Calculated properties

crystal  symmetry  system  functional  result  lab value
Ba2HfS4  I4/mmm  -  r2SCAN+rVV10  V/N 27.2 Å³/atom  -
calcium nitride  R-3c  -  r²SCAN  E_form -0.94 eV/atom  Ca3N2 (Ia-3): formation enthalpy = -439 kJ/mol, or -0.911 eV per atom (by oxide melt drop solution calorimetry)
YBiO2Se  Cmcm  -  r²SCAN  shear modulus μ 34 GPa; elastic modulus 90 GPa  -
LuYAl6  P4/mmm  spin-orbit: if heavy  the Boltzmann equation for a metal (on r2SCAN's electron-phonon coupling, with PBEsol's spin-orbit correction)  phonon-limited electrical resistivity at room temperature 8.14 μΩ cm; phonon-limited resistivity at room temperature along the most conductive direction (r2SCAN, with any spin-orbit correction) 8.08 μΩ cm; ρ_max/ρ_min over directions (r2SCAN, SOC-corrected where applicable) 1.02; electron λ_mfp (300 K, r2SCAN, any SOC correction applied) 18.2 nm; Drude momentum relaxation time of electrons at room temperature in r2SCAN, with any spin-orbit coupling correction included 16.9 fs; line resistivity at 8 nm linewidth and 300 K (square cross-section, r2SCAN with any spin-orbit coupling correction) 28.6 μΩ cm  -
CdIn6As4Se4  F-43m  temperature: 600, bands: hse06, carriers: holes, doping: 19  perturbation theory (r2SCAN)  high-frequency dielectric constant ε_∞ used in the AMSET calculation 10.1  -
magnesium orthostannate  P4122  -  r²SCAN  density 4.76 g/cm3; energy relative to competing phases -11 meV per atom; cohesive energy per atom 5.09 eV/atom  Mg2SnO4 (Fd-3m): density = 4.74 g/cm³
La3MoO6  R-3  -  r2SCAN+U  E_form -3.32 eV/atom  -
Cu2Re3O9  P6/mmm  -  r²SCAN  photon-energy span of the optically clear window above the lowest-lying plasmon mode 0.00 eV; spectral bandwidth of optical hyperbolicity 0.23 eV; chroma √(a*² + b*²) 33; CIE 1976 lightness (L*) 74; colour coordinate a* -11; CIELAB b* 31  -
Ta2ReAu3  P4/mmm  -  r²SCAN  V/N 17.0 Å³/atom  -
C11H9BN2F4  P1  -  r2SCAN+rVV10  computed electronic band gap 1.76 eV  -
Hf2Ni  I4/mcm  (1 0 0) face, no spin  r²SCAN  vacuum work function 3.82 eV  -
Ga6TeSe4S4  Pmmn  -  r2SCAN with independent particles and HSE06's gap, at long wavelengths  zero-frequency birefringence at the independent-particle level 0.136; long-wavelength refractive index (IPA) 2.48  -
Ba3LaInP4  R3m  -  r²SCAN  E_form -1.07 eV/atom  -
Ba4InO  Cmcm  -  Meep, on r2SCAN  extinction ratio of the wire-grid polariser at a wavelength of 193 nm -0.4 dB; wire-grid polarizer transmittance at 193 nm 13 %  -
KN3H  P1  -  HSE  E_form -0.14 eV/atom  -
LiTlS  P4/nmm  temperature: 900, bands: hse06, carriers: electrons, doping: 19  perturbation theory (r2SCAN)  high-frequency dielectric constant ε_∞ used in the AMSET calculation 7.0  -